Computed values

Hg₅S₃Te₂ (No. 139) was studied in DFT (LDA), where its heat of formation equals -0.09 eV per atom.
Within DFT (PBEsol), Ga₃As₂P (No. 156) is found to have a ρ_calc of 4.955 g/cm^3, a mean nearest-neighbour distance of 2.400 angstrom, an a of 3.950 angstrom, a lattice parameter c of 9.673 angstrom and a ⟨d_NN⟩ (Ga site, 4-fold coordination) of 2.419 angstrom.
AgHF2 (R-3m) (at 8 GPa) was studied in DFT (PBEsol) (remark: without LO-TO splitting), where its highest phonon wavenumber at q = 0 (without LO–TO splitting) equals 2014 1/cm.
h-boron nitride (external pressure of 1.5 GPa) was studied in DFT (LDA), where its electron band mass equals 0.44 m_0.
sulphur (S) (No. 154) (ε_[11̄00] = -3%, uniaxial) was studied in PET-MAD-S 1.6+D3(BJ) (machine-learned potential) (remark: without LO-TO splitting), where its highest phonon wavenumber at q = 0 (without LO–TO splitting) equals 457 1/cm. Measurements on unstrained S (Fddd) find a highest zone-centre phonon of 477 cm⁻¹ (the highest of the modes with A_g symmetry, below 20 K, by vibrational spectroscopy).
Within DFT (LDA), C15 HfZn₂ (remark: doubtful: the average over energy may be far from the value at the Fermi level itself, and can even change the other way) is found to have a density of states within about 0.2 eV of the Fermi energy of 1.148 states/eV per atom.
Within rev-vdW-DF2, GeScSbTe4 (R3m) is found to have an a of 4.186 angstrom, a lattice parameter c of 41.46 angstrom, a ρ_calc of 5.935 g/cm^3 and a mean nearest-neighbour distance of 2.913 angstrom.
Within DFT (LDA), zinc germanium diarsenide (ZnGeAs₂) (No. 115) (remark: doubtful) is found to have a density of states within about 0.2 eV of the Fermi energy of 0.052 states/eV per atom.
Within HSE06@PBE, Mg3CdZn2Se6 (P3m1) (+2.25% shear strain between [1-100] and [0001]) is found to have a calculated E_g of 2.05 eV.
Mo₂SeTe₃ (No. 156) ((0001)-plane biaxial strain: -1.5%) was studied in GLLB-SC, where its calculated minimum vertical band gap equals 1.268 eV.
Within DFT (r2SCAN), SrSi₆N₈ (No. 44) is found to have an electron band mass of 1.64 m_0.
Within DFT (PBEsol), LaYAl2O6 (P4/mmm) (at 3 GPa) is found to have a volume per atom of 10.2 Å³/atom.